Calculated properties

Formula & Space group & System & experiment & Method & Remark & Result \\
\hline
TiAg8 & I4/mmm & - & - & PBEsol+SOC & - & density of states within about 0.2 eV of the Fermi level 0.683 states/eV per atom; largest spin moment on one atom 0.838 μB; largest orbital moment on one atom, in size 0.008 μB \\
MnCo2Ge & Fm-3m & - & ordered moment = 3.25 μB (for Mn, XMCD) & GGA-PBEsol & - & density of states within about 0.2 eV of the Fermi level 0.316 states/eV per atom; mean Fermi velocity 5.079 10⁵ m/s; spin polarisation near the Fermi level 97.00 %; largest spin moment on one atom 2.993 μB \\
Co7Rh & I4/mmm & - & - & TM & - & density of states within about 0.2 eV of the Fermi level 1.161 states/eV per atom; spin polarisation near the Fermi level -78.45 %; largest spin moment on one atom 1.891 μB \\
Ag2ZnGeTe4 & #121 & - & - & BEEF-vdW & - & density of states within about 0.2 eV of the Fermi level 0.150 states/eV per atom \\
CrNb4 & #12 & - & - & HSE & - & density of states within about 0.2 eV of the Fermi level 0.791 states/eV per atom \\
Nb2Co4Pt3 & P-3m1 & - & - & DFT-LDA & - & density of states within about 0.2 eV of the Fermi level 1.294 states/eV per atom; spin polarisation near the Fermi level -22.05 %; largest spin moment on one atom 0.973 μB \\
Sr2Au2Bi & #65 & - & - & HSEsol & - & density of states within about 0.2 eV of the Fermi level 0.229 states/eV per atom \\
Ca2Pt2GaSn3 & Cm & at 1.5 GPa & - & v2-sregTM & - & density of states within about 0.2 eV of the Fermi level 0.305 states/eV per atom \\
MgCrMn2B4 & Pmmm & - & - & GGA-PBEsol & - & density of states within about 0.2 eV of the Fermi level 0.447 states/eV per atom; shear modulus (Hill average) 152.1 GPa; Young's modulus (Hill average) 362.9 GPa; Poisson's ratio (Hill average) 0.194; longitudinal speed of sound in a polycrystal 8.638 km/s; transverse speed of sound in a polycrystal 5.325 km/s \\
WGaP & #5 & +4.5% biaxial strain in the (001) plane, other dimensions held & - & GGA-PBEsol & doubtful: it relaxed to a cell whose proportions differ from the given one's by over 8% & density of states within about 0.2 eV of the Fermi level 0.331 states/eV per atom; energy relative to the unstrained cell 58.14 meV/atom; mean in-plane stress, positive in tension 13.40 GPa \\
TaFeGa5 & #123 & -1.5% biaxial strain in the (001) plane & - & DFT-LDA & doubtful: the k-mesh, or the interpolation on it, may be too coarse & density of states within about 0.2 eV of the Fermi level 0.452 states/eV per atom \\
MnAg2Sn & #225 & - & - & MS2 & - & density of states within about 0.2 eV of the Fermi level 0.270 states/eV per atom; mean Fermi velocity 8.414 10⁵ m/s; spin polarisation near the Fermi level -24.04 %; largest spin moment on one atom 4.000 μB \\
rock-salt VN & Fm-3m & at 16 GPa & - & r2SCAN-L & - & density of states within about 0.2 eV of the Fermi level 0.804 states/eV per atom; mean Fermi velocity 4.412 10⁵ m/s \\
Ta2TiMoSi4 & #25 & -1% uniaxial strain along [010] & - & HISS & - & density of states within about 0.2 eV of the Fermi level 0.318 states/eV per atom; energy relative to the unstrained cell 1.057 meV/atom; uniaxial stress, positive in tension -1.738 GPa \\
ZrNb2WC4 & #12 & - & - & r2SCAN+D3(BJ)+SOC & - & density of states within about 0.2 eV of the Fermi level 0.375 states/eV per atom \\
ScTiCoZn & #99 & - & - & r²SCAN & - & density of states within about 0.2 eV of the Fermi level 0.610 states/eV per atom; mean Fermi velocity 2.952 10⁵ m/s; spin polarisation near the Fermi level 5.20 %; largest spin moment on one atom 1.408 μB \\
MgLa2FeO6 & C2/m & - & - & PBEsol+SOC & - & density of states within about 0.2 eV of the Fermi level 0.540 states/eV per atom; largest spin moment on one atom 1.676 μB; largest orbital moment on one atom, in size 0.074 μB \\
Cd3PtGa3Ge2 & #189 & at 9 GPa & - & r²SCAN & doubtful & density of states within about 0.2 eV of the Fermi level 0.329 states/eV per atom \\
V4ZnC2As & P-6m2 & +1.5% uniaxial strain along [11-20], other dimensions held & - & r²SCAN & - & density of states within about 0.2 eV of the Fermi level 0.530 states/eV per atom; energy relative to the unstrained cell 2.782 meV/atom; uniaxial stress, positive in tension 4.799 GPa \\
FePd6Cu & P4/mmm & - & - & HSE & - & density of states within about 0.2 eV of the Fermi level 0.537 states/eV per atom; spin polarisation near the Fermi level -67.50 %; largest spin moment on one atom 3.822 μB \\
Zr2Rh4NiIr & #65 & - & - & MS0 & - & density of states within about 0.2 eV of the Fermi level 0.629 states/eV per atom \\
δ′-niobium(III) nitride & - & +3% uniaxial strain along [11-20], other dimensions held & - & GGA-PBEsol & - & density of states within about 0.2 eV of the Fermi level 0.224 states/eV per atom; mean Fermi velocity 4.635 10⁵ m/s; energy relative to the unstrained cell 17.18 meV/atom; uniaxial stress, positive in tension 17.00 GPa \\
SnTiMoS6 & #156 & - & - & HSEsol+SOC & - & density of states within about 0.2 eV of the Fermi level 0.143 states/eV per atom \\
Na2Hg2CaBi2 & #166 & +1% biaxial strain in the (0001) plane & - & TM & - & density of states within about 0.2 eV of the Fermi level 0.349 states/eV per atom \\
Ni2CuSn & Fm-3m & -3% biaxial strain in the (111) plane, other dimensions held & - & r²SCAN & - & density of states within about 0.2 eV of the Fermi level 0.479 states/eV per atom; mean Fermi velocity 6.825 10⁵ m/s; energy relative to the unstrained cell 32.00 meV/atom; mean in-plane stress, positive in tension -14.35 GPa \\
BaYPb & I4/mmm & - & - & GAM & - & density of states within about 0.2 eV of the Fermi level 0.591 states/eV per atom \\
RbAg3I6 & Cmmm & - & - & DFT-LDA & - & density of states within about 0.2 eV of the Fermi level 0.518 states/eV per atom \\
Fe2CoGe & F-43m & -2% biaxial strain in the (110) plane & - & WC & - & density of states within about 0.2 eV of the Fermi level 0.438 states/eV per atom; mean Fermi velocity 3.977 10⁵ m/s; spin polarisation near the Fermi level 37.72 %; largest spin moment on one atom 2.602 μB \\
Pd2In3 & #164 & +1.2% biaxial strain in the (0001) plane & - & WC+SOC & - & density of states within about 0.2 eV of the Fermi level 0.311 states/eV per atom \\
Nb3Os & #123 & - & - & r²SCAN & - & density of states within about 0.2 eV of the Fermi level 0.457 states/eV per atom; mean Fermi velocity 6.321 10⁵ m/s \\
W2CoPtNi2 & #99 & - & - & r²SCAN & - & density of states within about 0.2 eV of the Fermi level 0.757 states/eV per atom; spin polarisation near the Fermi level -27.37 %; largest spin moment on one atom 1.760 μB \\
Ag7Ga2 & #164 & - & - & PBEsol+D3(BJ) & - & density of states within about 0.2 eV of the Fermi level 0.265 states/eV per atom \\